As$_{4}$CaCdSn$_{2}$ (space group I$\bar{4}$, no. 82), temperature: 300; Boltzmann equation in PET-MAD, on a structure that the potential relaxed and DFT didn't; share of the lattice thermal conductivity that is tunnelling between modes at 300 K by the Boltzmann equation in a learned potential 8.15 %; share of the heat-carrying phonons' scattering that is by four-phonon collisions at 300 K by the Boltzmann equation in a learned potential 11.2 %; free path beyond which half of the heat is carried at 300 K by the Boltzmann equation in a learned potential 13.9 nm; lattice thermal conductivity along a at 300 K by the Boltzmann equation in a learned potential 1.59 W/(m K); lattice thermal conductivity along b at 300 K by the Boltzmann equation in a learned potential 1.59 W/(m K); lattice thermal conductivity along c at 300 K by the Boltzmann equation in a learned potential 1.35 W/(m K)
Sc2Ni3P4 (space group P-4m2); DFT (r2SCAN); net magnetic moment 0.00 μB per atom
AsS$_{2}$Sb$_{2}$ (space group C2/m, no. 12); r2SCAN+D4; volume 24.7 Å³ per atom [measured: volume 24.04 Å³/atom (diffraction)]
ordered AlSb$_{0.5}$As$_{0.5}$ (space group I$\bar{4}$2d, no. 122); HSEsol; volume 25.4 Å³ per atom
MoSTe (space group P$\bar{3}$m1, no. 164); hybrid DFT (HSE06); calculated band gap 0.60 eV
chalcopyrite As$_{2}$MgSn, (211) slab; r2SCAN+rVV10; surface energy 0.84 J/m²
GeInPt (space group F$\bar{4}$3m, no. 216), (331) slab; DFT (r2SCAN); surface energy 0.91 J/m²
HfMoGe (space group Pnma), (112) surface; r2SCAN+rVV10; work function 4.32 eV
BiO$_{5}$P (space group P2$_{1}$2$_{1}$2$_{1}$, no. 19), temperature: 300; Boltzmann equation in the hybrid HSE06; mean lattice thermal conductivity at 300 K by the Boltzmann equation in HSE06 3.66 W/(m K); lattice thermal conductivity in its worst direction at 300 K by the Boltzmann equation in HSE06 2.54 W/(m K); ratio of the best direction's lattice thermal conductivity to the worst's at 300 K by the Boltzmann equation in HSE06 1.98; mean width of the phonons, as a share of their frequency, at 300 K by the Boltzmann equation in HSE06 1.71 %; share of the lattice thermal conductivity that is tunnelling between modes at 300 K by the Boltzmann equation in HSE06 5.33 %
Sc3GaO6 (space group R-3); DFT (r2SCAN); lattice thermal conductivity along a at 300 K by the Boltzmann equation in r2SCAN 13.08 W/(m K); lattice thermal conductivity along b at 300 K by the Boltzmann equation in r2SCAN 13.08 W/(m K); lattice thermal conductivity along c at 300 K by the Boltzmann equation in r2SCAN 12.03 W/(m K); free path beyond which half of the heat is carried at 300 K by the Boltzmann equation in r2SCAN 63.3 nm; mean lattice thermal conductivity with one isotope of each element at 300 K by the Boltzmann equation in r2SCAN 12.76 W/(m K); share of the heat-carrying phonons' scattering that is by four-phonon collisions at 300 K by the Boltzmann equation in r2SCAN 2.5 %
Au$_{7}$Rb$_{4}$Sn$_{2}$ (space group R$\bar{3}$m, no. 166); DFT (r2SCAN); formation energy -0.39 eV per atom
Sc4Se3S (space group Cmmm); DFT-PBEsol; net magnetic moment 0.00 μB per atom
BiPd (space group P6$_{3}$/mmc, no. 194); DFT (r2SCAN); bulk modulus 100 GPa
GaS$_{6}$Y$_{3}$ (space group Cmc2$_{1}$, no. 36), (131) slab; DFT (r2SCAN); surface energy 0.69 J/m²
O$_{7}$Si$_{2}$Ti$_{2}$ (space group C2/m, no. 12); r2SCAN+DMFT at 600 K with no U on the anions, paramagnetic, at long wavelengths; long-wave refractive index by DMFT 1.835
CdZnSi2P4 (space group I-4); DFT (r2SCAN); volume 20.1 Å³ per atom
ordered Sr$_{0.25}$Ca$_{0.75}$O (space group Pm$\bar{3}$m, no. 221); hybrid DFT (HSE06); calculated least direct gap 5.02 eV
Ca2Cu7Al3 (space group P2/m); phonons alone in r2SCAN, at 300 K; mean free path of electrons at 300 K in r2SCAN 10.2 nm
orthorhombic MgN$_{2}$Si (space group Pna2$_{1}$, no. 33); r2SCAN, static, by perturbation theory; largest static d for like polarisations 1.54 pm/V; powder-averaged static d 0.996 pm/V
Hf$_{4}$N$_{4}$Sc (space group I4/m, no. 87); Eliashberg theory (on r2SCAN's linear response, with PBEsol's spin-orbit correction); Sommerfeld coefficient γ in r2SCAN, with any correction for spin-orbit coupling 12.07 mJ/(mol K²); superconducting temperature by anisotropic Eliashberg theory in r2SCAN, with any correction for spin-orbit coupling 10.3 K; electron-phonon coupling λ 0.68; superconducting temperature by isotropic Eliashberg theory 7.0 K; spread of the superconducting gap over the Fermi surface in r2SCAN, with any correction for spin-orbit coupling 94 %; London penetration depth without defects in r2SCAN, with any correction for spin-orbit coupling 63 nm
CN$_{2}$O$_{4}$Pr$_{2}$Si (space group P$\bar{1}$, no. 2); r2SCANh (remark: without LO-TO splitting); highest zone-center phonon frequency 2077 cm⁻¹
BC$_{4}$CuN$_{4}$ (space group P$\bar{4}$3m, no. 215); r2SCAN, static, by perturbation theory; largest static d for like polarisations 23.61 pm/V; powder-averaged static d 17.28 pm/V
Sb$_{3}$Te$_{2}$ (space group P$\bar{3}$m1, no. 164), wavelength: 633, thickness: 10; DFT (r2SCAN); share of sunlight that a flat surface absorbs 27 %; transmittance of daylight through a film 10 nm thick 9 %; width of the hyperbolic range of photon energy 0.00 eV; contrast of the reflectance between polarisations at 633 nm 1 points
La$_{3}$OZr (space group Pm$\bar{3}$m, no. 221); r2SCAN with the coupling to phonons; Sommerfeld coefficient γ in r2SCAN, with any correction for spin-orbit coupling 20.43 mJ/(mol K²)